First-principles data

Within rVV10, C38H40Cl6N6O2S2 (space group P-1, triclinic) (at 1 GPa) is found to have a volume of 10 Å³/atom. Measurements on C38H40Cl6N6O2S2 (P-1) at ambient pressure find a volume of 11.05 Å³/atom (173 K, diffraction).
Sc4TeSe5 (space group C2) (+1.2% uniaxial strain along [100]) was studied in PET-OMat-S (machine-learned potential), where its energy relative to the unstrained cell equals 0.646 meV/atom and its uniaxial stress, positive in tension equals 0.703 GPa.
MgLaYAl (space group P42/mmc, tetragonal) was studied in HSE03, where its calculated band gap equals 0.0 eV.
MnGeO2 (space group Cmc21, orthorhombic) was studied in SCAN+rVV10, where its largest spin moment on one atom equals 4.378 μB.
SrAuBi (space group P4/nmm, tetragonal) was studied in PBEsol, where its volume equals 29 Å³/atom. When SrAuBi (P63/mmc) is measured, the volume is 28.80 Å³/atom (diffraction).
Ba4Zr3O10 (space group I4/mmm, tetragonal) (at 12 GPa) was studied in r2SCANh, where its calculated band gap equals 4.7 eV.
La2PtO4 (space group I4/mmm, tetragonal) was studied in PBEsol, where its formation energy equals -2.3 eV/atom.
Within GFN1-xTB (tight binding), PbGe7 (space group P-4m2, tetragonal) (remark: without LO-TO splitting) is found to have a highest zone-center phonon of 215 cm-1.
Pt3Si (space group C2/m, monoclinic) (under biaxial strain of -1.5% in the (001) plane) was studied in r²SCAN, where its density of states within about 0.2 eV of the Fermi level equals 0.202 states/eV per atom, its energy relative to the unstrained cell equals 5.549 meV/atom and its mean in-plane stress, positive in tension equals -3.926 GPa.
Within PBEsol, ZrRuCoIn (space group F-43m, cubic) is found to have an elastic constant C44 of 92.06 GPa, a Poisson's ratio (Hill average) of 0.298, a longitudinal speed of sound in a polycrystal of 5.559 km/s, a transverse speed of sound in a polycrystal of 2.983 km/s and an elastic Debye temperature of 396.5 K.
Within r²SCAN, Co2PdPtNi5 (space group P-1, triclinic) (P-1 ordered phase, 100% dissimilar pairs) is found to have a formation energy of 0.0 eV/atom.
TiTaFeRh (space group F-43m, cubic) was studied in PBEsol, where its lowest optical phonon at the zone centre (negative if imaginary) equals 160.2 cm⁻¹.
Within sX-LDA, SeBr3 (space group Cm, monoclinic) (at 1 GPa) is found to have a calculated smallest direct gap of 2.023 eV.
Ni4Cu5Al3 (space group P3m1, trigonal) was studied in MACE-MPA-0 (machine-learned potential), where its formation energy equals -0.3 eV/atom.
V5WRu4 (space group P4/mmm, tetragonal) was studied in r²SCAN, where its formation energy equals -0.3 eV/atom.
BeHgSnSe4 (space group I-4, tetragonal) was studied in PBEsol, where its calculated smallest direct gap equals 0.593 eV.
epsilon-dititanium nitride was studied in LDA, where its volume equals 12 Å³/atom. When Ti2N (P42/mnm) is measured, the volume is 12.37 Å³/atom (diffraction).
Within r²SCAN, hexagonal-diamond Ge (space group P63/mmc) (remark: without LO-TO splitting) is found to have a highest zone-center phonon of 295 cm-1. When it is measured, the highest zone-centre phonon is 299 cm⁻¹ (4-layer polytype, powder, Raman).
Within PBEsol, CaFeSb2 (space group P4/nmm) is found to have a volume of 23 Å³/atom.
Within HSE06, cubic double perovskite strontium aluminum tantalate is found to have a density of 6.747 g/cm³, a mean distance to the nearest neighbour of 2.089 Å, a lattice constant a of 7.784 Å and a shortest distance from Al to another atom of 1.915 Å. When Sr2AlTaO6 (Fm-3m) is measured, a = 7.795 Å (polycrystal).
TiNi2In (space group P4/mmm, tetragonal) was studied in HSE06, where its formation energy equals -0.4 eV/atom. When TiNi2In (Fm-3m) is measured, the formation enthalpy is -114 kJ/mol (298 K, direct reaction calorimetry).
Ge5Si4C (space group Imm2) (+3% biaxial strain in the (001) plane, other dimensions held) was studied in MACE-MPA-0 (machine-learned potential), where its energy relative to the unstrained cell equals 17.16 meV/atom and its mean in-plane stress, positive in tension equals 4.328 GPa.
Within r²SCAN, wurtzite-stannite Cu2CdSiS4 (at 7.5 GPa) is found to have an onset of strong absorption (10 per μm) of 3.220 eV, a reflectance at 589 nm of 23.71 %, a refractive index at 589 nm of 2.897, an extinction coefficient at 589 nm of 0.063, a refractive index at 193 nm of 2.283 and an extinction coefficient at 193 nm of 1.737.
germanium selenide (space group P63/mmc, hexagonal) was studied in r²SCAN, where its volume equals 23 Å³/atom. In experiments on GeSe (Pnma), the volume is 22.57 Å³/atom (diffraction).
Ta3NbO10 (space group P1, triclinic) (+1.5% [100] uniaxial strain) was studied in r²SCAN, where its lattice constant a equals 4.950 Å, its lattice constant b equals 5.517 Å, its lattice constant c equals 6.857 Å, its density equals 7.786 g/cm³, its mean distance to the nearest neighbour equals 1.888 Å and its shortest distance from O to its first shell of neighbours equals 1.808 Å.
V2Si (space group I4/mcm, tetragonal) (in the unit cell of Ta2Si) was studied in PBEsol, where its density of states within about 0.2 eV of the Fermi level equals 1.217 states/eV per atom.
open-framework Si (Si24) (space group Cmcm) (-0.8% uniaxial strain along [001]) was studied in LDA, where its hole mass (harmonic mean over directions) equals 0.297 m_e. Experimentally, unstrained Si (phase not stated) has a hole mass of 0.16 m_e (lowest hole mass).
Ga4Al3Sb2As5 (space group Imm2, orthorhombic) was studied in GFN1-xTB (tight binding), where its volume equals 24 Å³/atom.
Within PET-OMat-S (machine-learned potential), Nb5Mn4Co (space group P4/mmm, tetragonal) is found to have a shear modulus (Hill average) of 73.78 GPa, a Young's modulus (Hill average) of 196.7 GPa, an elastic constant C11 of 332.9 GPa, an elastic constant C12 of 119.6 GPa, an elastic constant C13 of 139.1 GPa and an elastic constant C33 of 307.8 GPa.
PbHfSe3 (space group Amm2, orthorhombic) was studied in HSE06, where its volume equals 29 Å³/atom.
Within HSE06, platinum(II) sulfide (space group P42/m, tetragonal) (under biaxial strain of -2% in the (100) plane) is found to have a calculated smallest direct gap of 1.281 eV, an energy relative to the unstrained cell of 11.02 meV/atom and a mean in-plane stress, positive in tension of -5.136 GPa. In the lab, unstrained PtS (P42/mmc) shows an optical gap of 0.8 eV (298 K).
half-Heusler ZrPdPb was studied in PBEsol, where its volume equals 22 Å³/atom.